According to r2SCAN meta-GGA, Co₂Hf₂SbSn (space group #122) has a formation enthalpy of -0.51 eV atom⁻¹. At the HSE06 hybrid DFT level, LuNaO₂ (space group #166) (remark: without LO-TO splitting) shows a highest Γ-point phonon frequency of 510 cm^-1. According to r2SCAN meta-GGA, V2WRe (space group P4/mmm) has a bulk modulus of 284 GPa. According to r2SCAN meta-GGA, Cs5SnP3 (space group C2/m) has a density of 3.81 g/cc, an E_hull (compound itself excluded from the hull) of 97 meV atom⁻¹ and an atomization energy per atom of 2.26 eV atom⁻¹. According to r2SCAN meta-GGA, Ru₄Si₃Zn (space group #125) has a density of 9.16 g/cc, an E_hull (compound itself excluded from the hull) of 0 meV atom⁻¹, an atomization energy per atom of 5.63 eV atom⁻¹ and a total DOS at the Fermi energy of 0.33 per eV per atom. At the r2SCAN+rVV10 level, NdAsSe (space group Pnma) shows a static k value of 20.5. At the G0W0 from r2SCAN (with r2SCAN's spin-orbit coupling added) level, Be₃MgTe₄ (space group #115) shows a calculated G0W0+SOC direct band gap of 3.07 eV and a calculated minimum direct gap minus fundamental gap from G0W0 with spin-orbit coupling of 0.00 eV. According to r2SCAN meta-GGA, Na12HfO6 (space group R-3) has a photon-energy span of the optically clear window above the lowest-lying plasmon mode of 0.00 eV, a width of the energy window where the principal components of Re ε differ in sign of 0.00 eV, a C* of 24, a L* colour parameter of 52, a red–green coordinate a* of -18 and a CIE 1976 colour parameter b* of 16. According to r2SCAN, quasi-harmonic to first order, As₄₈Pd₇Ru₉ (space group #148) has an average linear CTE at room temperature (r2SCAN) of 7.6 ×10⁻⁶ K⁻¹, a r2SCAN average linear TEC in the range 300–1000 K of 8.1 ×10⁻⁶ K⁻¹, an average Grüneisen parameter at room temperature (r2SCAN) of 1.38 and a constant-volume thermal pressure coefficient at room temperature from the r2SCAN functional of 2.72 MPa/K. According to strained cells' stresses (r2SCAN+U), Cu2MoO4 (space group P2/c) (temperature: 900, bands: hse06, carriers: electrons, doping: 19) has a longitudinal (P-wave) modulus fed into AMSET of 106 GPa. According to r2SCAN meta-GGA, Al3Te5 (space group P-1) has a density of 4.36 g/cc and an atomization energy per atom of 3.21 eV atom⁻¹. According to r2SCAN+U, Co₂MgMnO₆ (space group #146) has a magnetic energy difference ΔE = E_other − EFM (lowest-energy other order) of -8 meV per magnetic atom. At the r2SCAN meta-GGA level, CaWO4 (space group C2/m) shows a volume per atom of 16.8 Å³/atom. Experiment gives CaWO4 (I41/a) a volume of 13.02 Å³/atom (298 K, diffraction). According to MS2, CuPtY (space group #62) has a net magnetization of 0.00 Bohr magnetons per atom. At the r2SCAN meta-GGA level, BaW6Br3Cl11 (space group P21) shows a formation enthalpy of -1.14 eV atom⁻¹. According to r2SCAN+rVV10, BeCu₂SnTe₄ (space group #82) has a highest principal lattice thermal conductivity (LTC) at room temperature from an r2SCAN phonon BTE calculation of 9.79 W/mK.